First-principles data

Formula  Space group  Case  Functional  Remark  Result  experimental value
HfNbO4  I-4m2  under 4 GPa pressure  AM05  -  density of states within about 0.2 eV of the Fermi energy 0.755 states/eV per atom  -
YRu  P6<sub>3</sub>/mmc, #194  -  r2SCAN+D3(BJ)  -  formation enthalpy -0.29 eV atom⁻¹  -
Al3N2As  P3m1  -  BEEF-vdW  -  calculated energy gap 0.00 eV  -
BeZn2CdS4  P-42m  on the lattice of BeZn2CdSe4  G0W0+BSE  -  refractive index at λ = 589 nm from the Bethe–Salpeter equation 2.551  -
RhPdZn<sub>2</sub>  P4/mmm, #123  -  PBEsol  -  formation enthalpy -0.52 eV atom⁻¹  -
KSrP  F-43m, #216  -  SevenNet-l3i5 (machine-learned potential)  -  average volume per atom 34.6 Å^3/atom  -
NaRuF6  R-3  -1% biaxial strain parallel to (0001)  HSE06  doubtful: it relaxed to a cell whose proportions differ from the given one's by over 8%; without LO-TO splitting  ω<sub>max</sub>(Γ) 687 cm^-1  -
Zn5Se3STe  Cm  +1% biaxial strain in the (001) plane  r²SCAN  -  softest optical mode frequency at q = 0 (negative if unstable) 51.61 cm^-1; direction-averaged optical dielectric constant 6.568; zero-frequency electronic refractive index (directional average) 2.563  -
Rb<sub>2</sub>HfBr<sub>6</sub>  I4/m, #87  -  PBEsol  -  lattice parameter a 7.461 Å; c lattice constant 10.74 Å; mass density 4.605 g cm⁻³; ⟨d<sub>NN</sub>⟩ 2.818 Å; average distance from Rb to its 12 nearest neighbors 3.756 Å  -
LaCeIr<sub>2</sub>Ga<sub>6</sub>  Amm2, #38  biaxially strained by +2% in the (001) plane, cell otherwise fixed  PBEsol+SOC  -  density of states within about 0.2 eV of the Fermi energy 1.374 states/eV per atom  -
Rb<sub>2</sub>MnI<sub>4</sub>  I4/mmm, #139  -0.75% (001) biaxial strain  M06-SX  -  net magnetization 0.00 μB per atom  -
CsKAuAs  Ama2, #40  -  PBEsol  -  electron effective mass 0.59 m_0  -
Ta<sub>3</sub>Nb<sub>2</sub>W  Cmmm, #65  -  PET-MAD-S 1.6 (machine-learned potential)  -  average volume per atom 17.8 Å^3/atom  -
Mg2Cd2Hg2TeS5  C2  +3% uniaxial strain along [010], other dimensions held  LDA  -  calculated energy gap 0.48 eV  -
ZnSnAs2  P-4m2  -  HSE06  -  average volume per atom 25.5 Å^3/atom  ZnSnAs2 (I-42d): volume = 25.04 Å³/atom (diffraction)
CoAl  Pmmn, #59  -  EAM (force field)  doubtful: it relaxed to a cell whose proportions differ from the given one's by over 8%  average volume per atom 13.8 Å^3/atom  -
AuBr<sub>3</sub>  P-1, #2  under 1.5 GPa  r2SCAN+D3(BJ)  -  average volume per atom 28.1 Å^3/atom  AuBr3 (P21/c) at ambient pressure: volume = 30.66 Å³/atom (diffraction)
HfTi3C2N2  I4/mmm  -  r²SCAN  -  density of states within about 0.2 eV of the Fermi energy 0.312 states/eV per atom  -
TaWV<sub>2</sub>S<sub>8</sub>  Pmm2, #25  -  rVV10  -  net magnetization 0.15 μB per atom  -
Si<sub>2</sub>GeSn  P3m1, #156  -  PBEsol  -  average volume per atom 24.0 Å^3/atom  -
CuTlSe2  I-42d  -  PBEsol  -  formation enthalpy -0.21 eV atom⁻¹  formation enthalpy = -97.91 kJ/mol, or -0.2537 eV/atom (298 K, EMF)
Ca<sub>2</sub>SSe  R-3m, #166  -0.75% (0001) biaxial strain  r²SCAN  -  lattice strain Δd/d<sub>0</sub> of the (0001) planes 0.518 %  -
Sr<sub>2</sub>CaSnTe<sub>2</sub>Se<sub>2</sub>  P2/m, #10  sheared by +2.4% between the [001] and [010] axes  BLYP  -  calculated energy gap 1.79 eV  -
GeSi<sub>2</sub>C<sub>2</sub>Sn  P3m1, #156  sheared by +1.8% between the [1-100] and [11-20] axes  r²SCAN  -  e-ph coupling constant 0.280; 300 K electron mean free path 9.970 nm  -